Simulation summary

With r2SCAN+rVV10, we obtain for Ag2ZnSnS3 (P4/nmm, no. 129) a density ρ of 5.52 g cm⁻³, an energy relative to competing phases of 216 meV/atom, a cohesive energy per atom of 3.25 eV atom⁻¹ and a density of states at the Fermi level of 0.08 per eV per atom.
Calculations on Rh4O3 (Pmmm, no. 47) with r2SCAN yield a cell volume per atom of 11.6 Å^3/atom.
With HSE06, we obtain for Sr2RuO5 (P21/c, no. 14) a calculated direct band gap of 2.66 eV and a density ρ of 5.01 g cm⁻³.
With r2SCAN+U, we obtain for Mn2O3 (Pbcn, no. 60) a site magnetic moment (max.) of 3.30 μ_B, a magnetization of 0.00 T and a min(E_non-FM) − EFM of -11 meV per magnetic atom. Measurements on Mn2O3 (Pbca) find an ordered moment of 3.5 μB (for Mn, 2 K, neutron powder diffraction).
Calculations on BiAl3Te6 (P-31c, no. 163) with r2SCAN+rVV10 yield a density ρ of 4.05 g cm⁻³, an energy relative to competing phases of 34 meV/atom and a cohesive energy per atom of 3.31 eV atom⁻¹.
Calculations on Sb14B19N19Te14S7 (P3, no. 143) with r2SCAN+rVV10 yield a cell volume per atom of 19.8 Å^3/atom.
Calculations on MgAl2ZrN4 (R-3m) with r2SCAN yield a bulk elastic modulus of 189 GPa.
With PBEsol, we obtain for Ti4CrFeC4H2(111) surface (P4mm, no. 99) a surface formation energy of 1.95 J/m².